First-principles data

When tetragonal tin(II) selenide (space group I4/m, No. 87) ((001) biaxial strain, ε∥ = +1.6%, ε⊥ = 0) is calculated with HSE06, the calculated bandgap energy is 1.8 eV. Experimentally, unstrained SnSe (orthorhombic, Pnma) has a band gap of 0.9 eV.
When cubic calcium dihydride (space group Fm-3m, No. 225) is calculated with B3PW91, the calculated bandgap energy is 1.5 eV.
When monoclinic GaO5SrTa (space group C2/c, No. 15) (under uniaxial strain of -0.75% in the [010] direction) is calculated with r²SCAN, the electron band mass is 0.74 m0.
We ran r2SCAN+rVV10 on monoclinic Br6Ge2Pb (space group C2/m, No. 12) and found that its lattice parameter a is 17.25 Å, its b-axis lattice constant is 4.109 Å, its c-axis lattice parameter is 8.087 Å, its crystal density is 4.891 g/cc, its average nearest-neighbor distance ⟨dNN⟩ is 2.824 Å and its lattice angle β of the conventional cell is 99.84 °.
We ran MS0 on TaSe2 (space group P21/c) and found that its volume per atom is 23 Å³/atom. When TaSe2 (P63/mmc) is measured, the volume is 21.58 Å³/atom (diffraction).
We ran r²SCAN on trigonal Ba3FeO9Ta2 (space group P-3m1, No. 164) (-1.5% isotropic strain within the (0001) plane) and found that its lattice parameter a is 5.688 Å, its c-axis lattice parameter is 7.184 Å, its crystal density is 8.033 g/cc, its average nearest-neighbor distance ⟨dNN⟩ is 2.153 Å, its minimum first-shell distance around Ta is 1.933 Å and its d_max from Ta to its first coordination shell is 2.066 Å.
We ran PBEsol on monoclinic Ga4Sc5 (space group C2/m, No. 12) and found that its volume per atom is 19 Å³/atom.
When CaY3Al8 (space group R3m) is calculated with AM05, the DOS within ~0.4 eV of EF is 0.544 states/eV per atom.